Computed values

1. trisilver arsenate (space group R3c, No. 161), hydrogen dopant on an oxygen site (H<sub>O</sub>) (1-fold site), 1 out of 16: DFT (r2SCAN) lattice parameter along the a axis 8.689 Å, d<sub>avg</sub> (doped site to nearest atom) 1.530 Å, change in average atomic volume 0.744 %
2. La2Zn5Sn (space group P21/m): DFT (r2SCAN) lattice parameter along the a axis 4.540 Å, b-axis lattice constant 9.099 Å, lattice parameter c 8.663 Å
3. Ag<sub>8</sub>In<sub>4</sub>B<sub>4</sub>PSe<sub>15</sub> (space group P1, No. 1): DFT (r2SCAN) lattice parameter along the a axis 8.302 Å, b-axis lattice constant 8.360 Å, lattice parameter c 12.17 Å
4. Sb<sub>2</sub>SeTe<sub>2</sub> (space group Pnma, No. 62): DFT (PBEsol) lattice parameter along the a axis 9.903 Å, b-axis lattice constant 5.963 Å, lattice parameter c 11.21 Å
5. Cr2AlC (space group R3m): DFT (PBEsol) lattice parameter along the a axis 2.810 Å, lattice parameter c 18.95 Å, crystallographic density D<sub>x</sub> 5.495 g/cc, mean distance to the closest neighbouring atom 2.114 Å, shortest interatomic distance 1.939 Å; vs experiment: Cr2AlC (P63/mmc): density = 5.24 g/cm³ (theoretical density from lattice parameters)
6. Co4NiCu (space group P3m1): DFT (PBEsol) lattice parameter along the a axis 2.459 Å, lattice parameter c 12.09 Å, crystallographic density D<sub>x</sub> 9.392 g/cc, mean distance to the closest neighbouring atom 2.433 Å, shortest interatomic distance 2.413 Å
7. hexagonal antiperovskite NaBa<sub>3</sub>N: DFT (r2SCAN) lattice parameter along the a axis 8.516 Å, lattice parameter c 6.931 Å, crystallographic density D<sub>x</sub> 3.426 g/cc, mean distance to the closest neighbouring atom 3.031 Å, mean interatomic distance between nitrogen and its 6 nearest neighbouring atoms 2.720 Å; vs experiment: a = 8.441 Å
8. Ga<sub>4</sub>Al<sub>3</sub>As<sub>7</sub> (space group P1, No. 1): DFT (r2SCAN) lattice parameter along the a axis 5.670 Å, b-axis lattice constant 6.948 Å, lattice parameter c 8.969 Å